First-principles data

DFT-r2SCAN run on Mg4Ga3B6 (space group #166) finished: volume = 12.1 Å³ per atom
vdW-DF3-opt2 run on CsCl-type caesium bromide finished: volume = 38.3 Å³ per atom
DFT-r2SCAN run on La2Ni5C3 (space group #127) finished: volume = 13.8 Å³ per atom; vs experiment: volume 13.98 Å³/atom (diffraction)
r2SCAN+rVV10 run on In3SnBr5 (space group #2) finished: volume = 32.5 Å³ per atom
DFT-r2SCAN run on HfZrSb (space group #139) finished: volume = 22.3 Å³ per atom
r2SCAN+rVV10 run on Ti4Sb2H (space group #139) finished: volume = 16.2 Å³ per atom
DFT-r2SCAN run on PrPd2H2 (space group #191) finished: volume = 13.7 Å³ per atom
DFT-r2SCAN run on Ni2SnTe2 (space group #194) finished: volume = 21.2 Å³ per atom
DFT-r2SCAN run on CaCuSi (space group #194) finished: volume = 20.1 Å³ per atom
DFT-r2SCAN run on LuY2Pt (space group Pnma) finished: volume = 27.2 Å³ per atom
DFT-r2SCAN run on Na2TaNbO6 (space group #146) finished: volume = 11.9 Å³ per atom
DFT-PBE run on HgNbS2 (space group #187) finished: volume = 22.9 Å³ per atom
DFT-r2SCAN run on CeIrSb (space group Pnma) finished: volume = 22.4 Å³ per atom
DFT-r2SCAN run on LaGaSi (space group I41md) finished: volume = 22.4 Å³ per atom
r2SCAN+rVV10 run on Cs2YbCl4 (space group #139) finished: volume = 34.7 Å³ per atom
DFT-r2SCAN run on KSiBO4 (space group #149) finished: volume = 11.7 Å³ per atom
DFT-r2SCAN run on ilmenite sodium metaantimonate (space group #148) finished: volume = 13.0 Å³ per atom; vs experiment: volume 12.92 Å³/atom (diffraction)
r2SCAN+rVV10 run on ThClF3 (space group #62) finished: volume = 15.7 Å³ per atom
DFT-r2SCAN run on DyPt2Si2 (space group #139) finished: volume = 17.0 Å³ per atom
DFT (LDA) run on Zr3Co2RuSb3 (space group I-4m2) finished: volume = 18.6 Å³ per atom
DFT-r2SCAN run on scheelite-type caesium pertechnetate finished: volume = 21.3 Å³ per atom
DFT-r2SCAN run on LiRhSe2 (space group #166) finished: volume = 18.4 Å³ per atom
DFT-r2SCAN run on RaBaO2 (space group P4/mmm) finished: volume = 22.4 Å³ per atom
DFT-r2SCAN run on PrWN3 (space group #161) finished: volume = 12.8 Å³ per atom